Computed values

Ni3Si (Pm-3m) by DFT-r2SCAN -> atomic volume 10 Å³/atom
Ba2ZnN2 (I4/mmm) by DFT-r2SCAN -> atomic volume 22 Å³/atom; vs observed: volume = 22.51 Å³/atom (diffraction)
GeAs (P-3m1) by r2SCAN+D4 -> atomic volume 24 Å³/atom
Rb2SnTe4 (P21/c) by r2SCAN+rVV10 -> atomic volume 41 Å³/atom
SrLaO2(O2) (Cm) by DFT-r2SCAN -> atomic volume 17 Å³/atom
CdGa30P30S (R3), nonmagnetic calculation by r2SCANh -> atomic volume 20 Å³/atom
RbTeO3 (C2/c) by DFT-r2SCAN -> atomic volume 15 Å³/atom
thallous hexafluorophosphate (TlPF6) (R-3m) by r2SCAN+rVV10 -> atomic volume 14 Å³/atom; vs observed: TlPF6 (Pa-3): volume = 15.64 Å³/atom (diffraction)
Ba4Bi2Te (I-42d) by r2SCAN+rVV10 -> atomic volume 42 Å³/atom
Be2Ge5N8 (P21/m) by DFT-PBEsol -> atomic volume 10 Å³/atom
YCI (P21/c) by r2SCAN+D4 -> atomic volume 25 Å³/atom; vs observed: YCI (C2/m): volume = 24.03 Å³/atom (diffraction)
MoB2O6 (C2) by DFT-HSE06 -> atomic volume 14 Å³/atom
CuCoO2 (C2/m) by r2SCAN+U -> atomic volume 10 Å³/atom; vs observed: CuCoO2 (R-3m): volume = 10.05 Å³/atom (diffraction)
LiSr2Ac3Al2Ta2O15 (R-3c) by DFT-r2SCAN -> atomic volume 12 Å³/atom
CrVO4-type indium orthophosphate (Cmcm) by DFT-r2SCAN -> atomic volume 12 Å³/atom; vs observed: volume = 11.75 Å³/atom (diffraction)
L10 MgIn by r2SCAN+rVV10 -> atomic volume 22 Å³/atom; vs observed: volume = 23.03 Å³/atom (diffraction)
BaSr2SnSeS3 (Cm) by r2SCAN+rVV10 -> atomic volume 29 Å³/atom
hexavanadium tridecaoxide (V6O13) (Fmmm) by DFT-r2SCAN -> atomic volume 11 Å³/atom; vs observed: V6O13 (Pc): volume = 11.54 Å³/atom (95 K, diffraction)
hafnium dioxide (HfO2) (Pnma) by r2SCAN0 -> atomic volume 14 Å³/atom; vs observed: HfO2 (P21/c): volume = 11.53 Å³/atom (diffraction)
Li3Zr8N12 (Cmmm) by DFT-r2SCAN -> atomic volume 12 Å³/atom
Cu2HgTiTe4 (P-42m) by DFT-r2SCAN -> atomic volume 29 Å³/atom
Na2ZnGeO4 (Pmn21) by DFT-HSE06 -> atomic volume 13 Å³/atom; vs observed: Na2ZnGeO4 (Pc): volume = 13.26 Å³/atom (diffraction)
calcium titanium trioxide (CaTiO3) (R3c) by DFT-r2SCAN -> atomic volume 11 Å³/atom; vs observed: CaTiO3 (Pnma): volume = 11.17 Å³/atom (diffraction)
Ni2Cu5Be (P4/mmm) by DFT-r2SCAN -> atomic volume 11 Å³/atom